DFT results

At the DFT (PBEsol) level, CsZnScF6 in No. 149 shows an elastic stiffness c33 of 34.83 GPa, an elastic stiffness c44 of 10.73 GPa, a Poisson's ratio νH in the Hill approximation of 0.331, an isotropic aggregate VP of 3.683 km s⁻¹, a S-wave velocity of the polycrystalline material of 1.850 km s⁻¹ and a ΘD (elastic) of 233.6 K.

At the BEEF-vdW level, RhPt5 in No. 12 shows a V/N of 15.7 Å³ per atom.

According to r2SCAN meta-GGA, LiHgBiF6 in No. 143 (+1% [0001] uniaxial strain) has a cell length a of 5.765 Å, a cell length c of 3.829 Å, a mass per unit volume of 7.993 g/cm^3, an average nearest-neighbor distance of 2.166 Å, a minimum distance from F to its nearest neighbors of 2.086 Å and a longest F bond length in the first coordination shell of 2.496 Å.

According to AM05, Mg2Zn2S3Te in No. 38 (P = 3 GPa) has a computed minimum direct band gap of 1.128 eV.

According to SevenNet-l3i5 (machine-learned potential), ZnBiS2Cl in No. 12 has a lowest zone-center optical phonon frequency (negative if imaginary) of -38.60 1/cm.

At the DFT (PBEsol) level, ZrGe2O6 in No. 162 (remark: doubtful) shows an effective mass of electrons of 0.82 m0.

At the SevenNet-0+D3(BJ) (machine-learned potential) level, Cs2Cd2SSe2 in No. 12 (biaxial ε∥ = -2%, (100) plane) shows a V/N of 32.6 Å³ per atom.

According to PET-MAD-S 1.6 (machine-learned potential), GaAl2BN4 in No. 82 (remark: without LO-TO splitting) has a highest phonon wavenumber at q = 0 (without LO–TO splitting) of 802 1/cm.

According to HISS, ZrNb2W3 in P4/mmm has a V/N of 17.3 Å³ per atom.

According to WC, HfIr2B2 in I4/mmm (on the lattice of HfCo2B2) has an electronic density of states near the Fermi level (within about 0.2 eV) of 0.377 states/eV per atom.

According to PET-OMat-S (machine-learned potential), BeZnSeTe in No. 156 (P = 1 GPa) has an average lattice thermal conductivity at 300 K of 18.47 W/m-K, a basal-plane (⊥ c) lattice thermal conductivity at T = 300 K of 20.27 W/m-K, a lattice thermal conductivity in the c direction at 300 K of 14.87 W/m-K and a mean phonon thermal conductivity κph at 300 K, excluding phonon-isotope scattering of 20.04 W/m-K.

At the PET-OMat-S (machine-learned potential) level, TaPt2 in No. 71 shows a lowest zone-center optical phonon frequency (negative if imaginary) of 99.58 1/cm.

According to DFT (PBEsol), LaAuSi in P63mc has an intrinsic resistivity at 300 K of 68.8 uOhm cm.

At the HSEsol level, RuRh4Ti5 in No. 123 shows a V/N of 14.2 Å³ per atom.

At the DFT (PBEsol) level, ZnTaN2 in No. 123 (constrained to the MgTaN2 lattice) shows an electronic density of states near the Fermi level (within about 0.2 eV) of 0.200 states/eV per atom, a Fermi-surface average of vF of 8.322 10⁵ m/s, a direction-averaged Drude plasma frequency of 6.391 eV, an in-plane Drude plasma frequency of 6.740 eV, a c-axis Drude plasma frequency of 5.629 eV and a ρ × λ (directional average) of 10.99 10⁻¹⁶ Ω m².

According to DFT-LDA, ScAlO3 in No. 11 has a V/N of 11.5 Å³ per atom. As measured, ScAlO3 (Pnma) has a volume of 9.30 Å³/atom (diffraction).

At the PET-MAD-S 1.6 (machine-learned potential) level, Hf2MoPt in P4/mmm shows a lowest zone-center optical phonon frequency (negative if imaginary) of 78.36 1/cm.

At the DFT (PBEsol) level, Ti6PdAs2 in P-62m shows a ΔHf of -0.71 eV atom⁻¹.

According to PET-OMat-S (machine-learned potential), Bi2Te2Se in No. 11 has a ΔHf of -0.21 eV atom⁻¹. Experiment gives Bi2Te2Se (R-3m) a formation enthalpy of -112 kJ/mol.

According to PBEsol+D3(BJ), CsRbLi4AsP in No. 25 has a V/N of 23.0 Å³ per atom.

At the Stillinger-Weber (force field) level, Cd4ZnTe5 in No. 160 shows a Hill-averaged shear modulus GH of 19.96 GPa, a Young's modulus E in the Hill approximation of 52.17 GPa, an elastic stiffness c11 of 76.48 GPa, an elastic stiffness c12 of 32.64 GPa, an elastic stiffness c13 of 28.62 GPa and an elastic stiffness c33 of 73.61 GPa.

At the HSE06+BSE level, β-CuI in No. 164 shows a n(589 nm) with excitonic effects of 2.492. In the lab, CuI (cubic, F-43m) shows a refractive index of 2.346 (at 589 nm).

At the DD-r2SCANH level, TiO2-II in Pbcn shows a computed bandgap energy of 4.36 eV. As measured, TiO2 (Pbcn) has an optical gap of 3.18 eV (nanostructure, roughly, taken as an indirect gap, at an unstated temperature, by EELS and diffuse reflectance, on a nanocrystalline powder).

At the DFT (PBEsol) level, Y2La4Pd3Pt3 in No. 139 shows an electronic density of states near the Fermi level (within about 0.4 eV) of 0.767 states/eV per atom, a Hill-averaged shear modulus GH of 20.62 GPa, a Young's modulus E in the Hill approximation of 57.61 GPa, an elastic stiffness c11 of 121.1 GPa, an elastic stiffness c12 of 75.78 GPa and an elastic stiffness c13 of 79.61 GPa.